Calculated properties

trigonal Pt2S2SeTe (P3m1, no. 156)
functional: PBE+D3(BJ)
lattice constant a: 3.757 Å
lattice constant c: 9.518 Å
density: 9.433 g/cm³
mean distance to the nearest neighbour: 2.497 Å
mean spacing of the layers: 9.518 Å

CuInS2 (P63/mmc)
functional: PBE
lattice constant a: 3.938 Å
lattice constant c: 14.05 Å
density: 4.267 g/cm³
mean distance to the nearest neighbour: 2.265 Å
shortest distance between two atoms: 2.134 Å
measured: CuInS2 (chalcopyrite, I-42d): density = 4.75 g/cm³

tetragonal GaSc2YN4 (I-4m2, no. 119)
functional: PBE
lattice constant a: 4.613 Å
lattice constant c: 9.095 Å
density: 5.227 g/cm³
mean distance to the nearest neighbour: 2.244 Å
mean distance from Y to its 6 nearest neighbours: 2.322 Å

rhombohedral SnSiGe2 (R3m, no. 160), aluminum at the tin position, +3% (0001) biaxial strain ({111} of the parent cubic lattice), 1 out of 7 replaced
functional: PBE
lattice constant a: 4.298 Å
lattice constant c: 20.19 Å
mean distance from the doped site to its 4 nearest neighbours: 2.522 Å
change in volume per atom: -0.623 %

triclinic In2PO5 (P-1, no. 2), nitrogen at the oxygen position (site 1 of 5), 1-in-20 replacement
functional: PBEsol
lattice constant a: 5.271 Å
lattice constant b: 6.458 Å
lattice constant c: 6.736 Å
mean distance from the doped site to its nearest neighbour: 1.585 Å
change in volume per atom: 0.134 %

monoclinic Li5SbO5 (C2/m, no. 12)
functional: PBE
lattice constant a: 9.790 Å
lattice constant b: 4.060 Å
lattice constant c: 5.858 Å
measured: a = 9.724, b = 3.984, c = 5.792 Å (powder neutron diffraction, on the paper's own axes)

monoclinic Ge3Si3N8 (Pm, no. 6)
functional: PBEsol
lattice constant a: 7.813 Å
lattice constant b: 2.994 Å
lattice constant c: 7.844 Å

ScHf3 (P63/mmc), Ti substituting for Sc, 1 in 6
functional: PBE
lattice constant a: 6.412 Å
lattice constant c: 5.033 Å
mean distance from the doped site to its 12 nearest neighbours: 3.131 Å
change in volume per atom: -1.136 %

WMoS3Te (P3m1)
functional: PBE+D3(BJ)
lattice constant a: 3.230 Å
lattice constant c: 24.96 Å

GaAl5N6 (P3m1)
functional: PBEsol
lattice constant a: 3.124 Å
lattice constant c: 15.06 Å

Na2Bi2S3Te (Cm)
functional: PBE
lattice constant a: 14.28 Å
lattice constant b: 4.175 Å
lattice constant c: 7.257 Å
density: 5.355 g/cm³
mean distance to the nearest neighbour: 2.868 Å
β of the conventional cell: 99.50 °

MgZnO2 (Pm), F substituting for O (site 3 of 6), 1 in 12
functional: PBEsol
lattice constant a: 5.249 Å
lattice constant b: 3.042 Å
lattice constant c: 7.424 Å
mean distance from the doped site to its 6 nearest neighbours: 2.249 Å
change in volume per atom: 3.510 %